Computed values

* KZnFeF₆ (potassium zinc iron fluoride) in Imma: HSE06 calculated least direct gap 4.47 eV
* Sb₂SeS₂ in R3̄m: GW (G₀W₀@r2SCAN) calculated least direct gap 0.81 eV, quasiparticle weight at valence top 0.75, quasiparticle weight at conduction bottom 0.78, calculated band gap with spin-orbit coupling 0.70 eV, calculated least direct gap with spin-orbit coupling 0.70 eV; vs measured: Sb2SeS2 (alloy, Pnma): band gap 1.42 eV (film, optical transmission)
* Mg6Sn2Ge in Immm: HSE06 calculated least direct gap 0.53 eV, calculated band gap with spin-orbit coupling 0.25 eV, calculated least direct gap with spin-orbit coupling 0.53 eV
* Sr₂CeHfAs₄ (strontium cerium hafnium arsenide) in P2/m: HSE06 calculated least direct gap 0.39 eV, calculated band gap with spin-orbit coupling 0.34 eV, calculated least direct gap with spin-orbit coupling 0.34 eV
* NiAlTeO₆ in P4₂nm: HSE06 calculated least direct gap 2.18 eV, calculated band gap with spin-orbit coupling 2.14 eV
* CaFeAmO4 in Cmc21: r2SCAN+U calculated least direct gap 0.27 eV, calculated band gap with spin-orbit coupling 0.07 eV
* HAsTeO₅ in P2₁/c: HSE06 calculated least direct gap 4.97 eV, calculated band gap with spin-orbit coupling 4.87 eV, calculated least direct gap with spin-orbit coupling 4.90 eV
* Y₃BS₆ in Cmc2₁: r²SCAN calculated least direct gap 2.30 eV
* CoSi₃P₃ in P2₁: HSE06 calculated least direct gap 2.07 eV, calculated band gap with spin-orbit coupling 1.88 eV; vs measured: smallest direct gap 1.63 eV (powder, diffuse reflectance), band gap 1.46 eV (powder, diffuse reflectance)
* Sr₂IO₅ in C2: HSE06 calculated least direct gap 1.93 eV, calculated band gap with spin-orbit coupling 1.70 eV
* Rb₂LiScCl₆ (rubidium lithium scandium chloride) in Fm3̄m: HSE06 calculated least direct gap 5.35 eV, calculated band gap with spin-orbit coupling 5.32 eV
* Li₅WBr₈ (lithium tungsten bromide) in Cmmm: HSE06 calculated least direct gap 3.35 eV